Computed values

Formula & Space group & Case & Theory & Remark & Calculated VBM–CBM gap [eV] & expt. \\
\hline
(110) thortveitite-type Mg$_{2}$As$_{2}$O$_{7}$ surface & - & slab thickness = 5.1 Å & HSE06@PBE & doubtful: the cells may differ in a second way, such as a distortion that only some of them made, so their differences needn't come from the stated change & 5.36 & - \\
tetrataenite (NiFe) & - & (110) surface, slab thickness = 5.2 Å & LDA & - & 0.00 & - \\
Cu$_{2}$GeSe$_{3}$ & Cc, No. 9 & - & r²SCAN+D3(BJ)-ATM & doubtful: the gap is so narrow that the bands may be crossed or inverted & 0.07 & band gap 0.81 eV (300 K, optical absorption edge) \\
(110) Ti$_{2}$VC$_{2}$N surface & I4mm, No. 107 & slab thickness = 6.3 Å & revPBE & - & 0.00 & - \\